Computed values

Compound  Symmetry  measured  Theory  Remark  Result
VMo$_2$B$_4$  Immm  -  r2SCAN meta-GGA  -  density 7.35 g/cm^3; energy above the lowest-energy combination of other phases 24 meV per atom; atomisation energy per atom 6.42 eV/atom; density of states at the Fermi level 0.37 per eV per atom
TiOF  P2$_1$/c  -  r²SCAN+rVV10  -  average volume per atom 11.4 Å^3/atom
T′-Sm2CuO4  I4/mmm  -  r2SCAN meta-GGA  -  average volume per atom 13.1 Å^3/atom
TiSnO$_4$  I4$_1$md  -  r2SCAN meta-GGA  without LO-TO splitting  top zone-centre optical mode 780 cm⁻¹
AcCuBi$_2$  P4/nmm  -  DFT (PBEsol)  -  density 10.68 g/cm^3; density of states at the Fermi level 0.31 per eV per atom
La$_2$H$_2$Se  P$\bar{3}$m1  -  r2SCAN meta-GGA  -  degree of current spin polarization (negative when minority-spin dominated) 0.0 %; ħω_p (minimum over directions) 2.63 eV; maximum plasma frequency over all directions 2.95 eV; resistivity–mean free path product 37.0 10⁻¹⁶ Ω m²; resistivity × electron MFP, best axis 34.5 10⁻¹⁶ Ω m²; product of bulk resistivity and mean free path along the least favourable axis 38.4 10⁻¹⁶ Ω m²
LiSbP₂Se₆  R3̄, rhombohedral  -  r2SCAN meta-GGA  -  ε$_s$ 20.0
YSc$_2$OsC$_4$  Immm  -  BEEF-vdW  -  enthalpy of formation -0.34 eV/atom
RbCO$_2$N$_6$  P$\bar{1}$  -  HSE06 hybrid DFT  -  theoretical VBM–CBM gap 4.28 eV
TaO$_2$F  Cc  -  r²SCAN+rVV10  -  average volume per atom 13.8 Å^3/atom
Li$_2$PdH  R$\bar{3}$m  -  r2SCAN meta-GGA  -  magnetization M 0.00 μB per atom
Y₂CoRhB₄  Pmc2₁, orthorhombic  -  r2SCAN meta-GGA  -  density 6.63 g/cm^3; atomisation energy per atom 6.02 eV/atom; density of states at the Fermi level 0.133 per eV per atom
ZnC$_2$  P$\bar{3}$m1  -  r²SCAN+rVV10  -  magnetization M 0.00 μB per atom
Cr$_3$Pt  Pm$\bar{3}$n  volume = 13.03 Å³/atom (diffraction)  r2SCAN meta-GGA  -  average volume per atom 13.9 Å^3/atom
AlNbV2O9  C2/m  -  r2SCAN meta-GGA  without LO-TO splitting  top zone-centre optical mode 1040 cm⁻¹
Ba$_2$GaTaO$_6$  Fm$\bar{3}$m  -  r2SCAN meta-GGA  -  optical dielectric constant calculated with r2SCAN 4.49